Within PBEsol+U, F3 Rb1 Zn1 (Pm-3m) is found to have a calculated band gap of 3.90 eV.
Within r²SCAN+D3(BJ), B5 Ga1 N5 P1 (Cm) (remark: doubtful: so small a gap may close between the k-points) is found to have a calculated band gap of 0.02 eV.
Within PBE0, AlGa2N3 (P-3m1) is found to have a calculated band gap of 3.49 eV. In the lab, AlGa2N3 (alloy, P63mc) shows a band gap of 4.09 eV (film, photoluminescence peak).
Within GW (G₀W₀@PBE), Mo1 S2 Se2 W1 (P-6m2) (+1% biaxial strain in the (0001) plane, other dimensions held) is found to have a calculated band gap of 1.13 eV. Experiment gives Mo1 S2 Se2 W1 (alloy, P63/mmc) an optical gap of 1.74 eV (nanostructure, UV-Vis absorbance).
Ge2 S1 Se3 Sn2 (Pm) (at 1 GPa) was studied in PW91, where its calculated band gap equals 0.38 eV.
Cu2 S3 Sn1 (Cm) (Imm2 order) was studied in revTPSS, where its calculated band gap equals 0.00 eV.
S1 Se3 Zr2 (P3m1) was studied in HSEsol, where its calculated band gap equals 0.73 eV.
Mg2 O8 Pd3 (P6_3mc) was studied in LDA+U, where its calculated band gap equals 0.74 eV.